Calculations on Mg8Pb3Si in Pm-3m, No. 221 with LDA yield a V/N of 24.7 A^3/atom.
Calculations on zincblende SZn ((001) in-plane biaxial strain of -0.8%) with r2SCAN yield a V/N of 19.4 A^3/atom. Measurements on unstrained SZn (F-43m) find a volume of 19.78 Å³/atom (diffraction).
Calculations on B1 CHf (pressure: 16 GPa) with PET-MAD-S 1.6 (machine-learned potential) yield a V/N of 11.7 A^3/atom.
Calculations on GaAlN2 in P3m1 with RPBE yield a V/N of 11.4 A^3/atom.
With PBEsol, we obtain for Ge4TiW in P4/mmm, No. 123 a V/N of 15.2 A^3/atom.
Calculations on B2 AlCo in Pm-3m, No. 221 with PBEsol yield a V/N of 11.2 A^3/atom.
With MACE-MPA-0 (machine-learned potential), we obtain for C2SiTi in R3m, No. 160 a V/N of 11.8 A^3/atom.
Calculations on Al3Ba2Ge3H3Sr in R3, No. 146 with PBE yield a V/N of 21.1 A^3/atom.
With PBE, we obtain for Hg2S in Pn-3m, No. 224 a V/N of 39.2 A^3/atom.
Calculations on Cs2I3Rb in P-3m1, No. 164 with PET-OMAD-S (machine-learned potential) yield a V/N of 44.2 A^3/atom.
Calculations on HfPdSi in Pnma, No. 62 with LDA yield a V/N of 15.4 A^3/atom. As measured, it has a volume of 16.05 Å³/atom (diffraction).
With PBEsol, we obtain for Ti2TaNbC4 in P4/mmm a V/N of 10.5 A^3/atom.